DFT results

With optB86b-vdW, we obtain for tetragonal Au$_2$AgAl (space group P4/mmm) (remark: doubtful) a mean magnitude of the group velocity on the Fermi surface of 9.825 10⁵ m/s.
Experiment gives unstrained NbB (Cmcm) a volume of 11.39 Å³/atom (diffraction). With DFT-HSE06, we obtain for CrB-type NbB ((001) in-plane biaxial strain of +0.8%) an average volume per atom of 11.4 Å3/atom.
With PET-MAD-S 1.6 (machine-learned potential), we obtain for Cd4PbS5 (space group I4/mmm) an average volume per atom of 21.5 Å3/atom.
In experiments on unstrained LaGaO3 (Pnma), the static permittivity is 25 (single crystal). Calculations on orthorhombic perovskite LaGaO$_3$ ((001) in-plane biaxial strain of +0.75%) with DFT-PBEsol yield a static ε$_r$ of 27.5.
With DFT (LDA), we obtain for trigonal HfTi$_2$Ga$_3$ (space group P-3m1) a DOS within ~0.2 eV of E$_F$ of 0.959 states/eV per atom.
Calculations on monoclinic Na$_2$Cu$_2$ZrTe$_4$ (space group C2/m) with DFT-HSE06 (remark: without LO-TO splitting) yield a top zone-centre optical mode of 192 1/cm.
With r²SCAN-L, we obtain for tetragonal CuAgCdGeTe$_4$ (space group I-4) an energy relative to the composition-weighted average of Cu$_2$CdGeTe$_4$ and Ag$_2$CdGeTe$_4$ in their I-42m forms of -0.180 meV/atom.
Calculations on Hf3TiCN3 (space group P3m1) with DFT-r2SCAN yield an average volume per atom of 11.3 Å3/atom.
With r²SCAN+SOC, we obtain for monoclinic InAl$_2$NSb$_2$ (space group Cm) a DOS within ~0.2 eV of E$_F$ of 0.226 states/eV per atom.
Calculations on monoclinic Mg$_2$PbHg$_3$Se$_3$Te$_3$ (space group Cm) with DFT-HSE06 yield an average volume per atom of 32.6 Å3/atom.
Calculations on tetragonal Zr$_4$Ag (space group I4/mmm) with DFT-PBEsol yield a c-axis resistivity–mean free path product of 22.25 10⁻¹⁶ Ω m².
Calculations on tetragonal MgZr (space group P4/nmm) with RPA@r²SCAN yield a ΔH$_f$ of -0.01 eV/atom.
Calculations on rhombohedral Ca$_3$Sc$_4$O$_9$ (space group R3) with MACE-MPA-0 (machine-learned potential) yield a lowest zone-center optical phonon frequency (negative if imaginary) of 114.3 1/cm.
With HSE12s, we obtain for tetragonal NbRuCo$_2$ (space group P4/mmm) (remark: without LO-TO splitting) a top zone-centre optical mode of 277 1/cm.
With WC, we obtain for orthorhombic Y$_2$S$_2$Se (space group Immm) a ΔH$_f$ of -2.16 eV/atom.
With DFT-HSE06, we obtain for cubic In$_3$GaN$_4$ (space group P-43m) an average volume per atom of 14.4 Å3/atom.
Calculations on monoclinic Ta$_2$SiGe$_3$ (space group Cm) (in the Mo$_2$SiGe$_3$ lattice) with DFT (LDA) yield a DOS within ~0.2 eV of E$_F$ of 0.262 states/eV per atom.
With DFT-HSE06, we obtain for MnSnF6 (space group P-1) (on the lattice of CuSnF6) a lowest zone-center optical phonon frequency (negative if imaginary) of 93.41 1/cm.
In experiments on unstrained MgO (NaCl type, Fm-3m), the band gap is 8.0 eV. With CAM-B3LYP, we obtain for periclase (MgO) (under uniaxial strain of -2% in the [001] direction) a calculated direct gap E$_g$,dir of 10.06 eV.
With optB86b-vdW, we obtain for cubic MgHfPtZn (space group F-43m) ((001) in-plane biaxial strain of +0.75%) an average volume per atom of 16.9 Å3/atom.
With r²SCAN+D4, we obtain for beta-GaS (space group P63/mmc) (+2.25% uniaxial strain along [0001], other dimensions held) an E$_{strained}$ − E$_{unstrained}$ of 1.234 meV/atom and a uniaxial stress (tension positive) of 0.764 GPa.
With MN15-L, we obtain for tetragonal YRu$_2$AlSi (space group I4mm) a DOS within ~0.2 eV of E$_F$ of 0.285 states/eV per atom.
With HISS, we obtain for MnPd2PtO6 (space group Cmmm) a magnetization M of 0.50 μB per atom.
Calculations on orthorhombic SrO$_2$ (space group Cmcm) (+2% equibiaxial strain in (001), other strain components zero) with DFT-r2SCAN yield a lowest zone-center optical phonon frequency (negative if imaginary) of 98.52 1/cm, a mean clamped-ion dielectric constant of 2.616 and a mean long-wavelength refractive index of 1.617.
With PET-OMAD-S (machine-learned potential), we obtain for tetragonal CaRhSn$_3$ (space group I4mm) an elastic stiffness coefficient c$_{44}$ of 4.54 GPa, a Voigt-Reuss-Hill Poisson ratio ν$_{VRH}$ of 0.448, a speed of sound (longitudinal, polycrystalline) of 3.401 km s⁻¹, a polycrystalline transverse sound velocity of 1.045 km s⁻¹ and a θ$_D$^el of 122.2 K.
With HSE12, we obtain for rhombohedral LaInS$_2$ (space group R-3m) a calculated band gap of 0.78 eV.
When GaP (phase not stated) is measured, the band gap is 2.24 eV (indirect, fundamental absorption edge). Calculations on rock salt GaP (space group Fm-3m) with DFT-r2SCAN yield a calculated band gap of 0.00 eV.
With DFT-HSE06, we obtain for Heusler HfCu$_2$Al a DOS within ~0.2 eV of E$_F$ of 0.244 states/eV per atom and a mean magnitude of the group velocity on the Fermi surface of 9.415 10⁵ m/s.
Experiment gives Pt (Fm-3m) a volume of 15.09 Å³/atom (diffraction). With EAM (force field), we obtain for Pt (space group Fm-3m) an average volume per atom of 15.1 Å3/atom.
With DFT-PBEsol, we obtain for orthorhombic ZrCu$_2$Ni$_2$Ga (space group Imm2) ((001) in-plane biaxial strain of +1%) an average volume per atom of 13.1 Å3/atom.
With MACE-MPA-0 (machine-learned potential), we obtain for LaCo2GeP (space group I4mm) (remark: without LO-TO splitting) a top zone-centre optical mode of 317 1/cm.
As measured, unstrained SrAuSb (P63/mmc) has a volume of 27.40 Å³/atom (diffraction). With DFT-PBEsol, we obtain for hexagonal SrAuSb (space group P-6m2) (under uniaxial strain of +1.6% in the [11-20] direction) an average volume per atom of 27.5 Å3/atom.